Computed values

Compound, Symmetry, Case, Method, Remark, Result, experiment
epsilon-Cu3Sn, Pmmn, +1.6% biaxial strain in the (001) plane, HSE06, -, lowest zone-center optical phonon frequency (negative if imaginary) 85.97 1/cm, -
O2 Zr1, "P42/nmc, #137", -2% [001] uniaxial strain, r²SCAN, -, average volume per atom 11.1 Å³ per atom, unstrained O2 Zr1 (P42/nmc): volume 11.16 Å³/atom (diffraction)
In1 Lu2, "P63/mmc, #194", -, PBEsol, -, average volume per atom 25.2 Å³ per atom, -
As1 Bi1 Lu2, "R-3m, #166", +2.4% (0001) biaxial strain, HSE06, without LO-TO splitting, highest Γ-point phonon frequency 154 1/cm, -
Cu3 Mo3 Rh2, "P-4m2, #115", -, HSE06, -, formation energy per atom 0.10 eV/atom, -
As1 Mg2 P3, "C2, #5", -, LDA, -, calculated lowest direct band-gap energy E_dir 1.148 eV, -
Mg2ZnO3, Immm, -, r²SCAN+D3(BJ), -, average volume per atom 9.3 Å³ per atom, -
Br5 Cl1 Cs2 Ge1, "I4mm, #107", -, HSE06, without LO-TO splitting, highest Γ-point phonon frequency 283 1/cm, -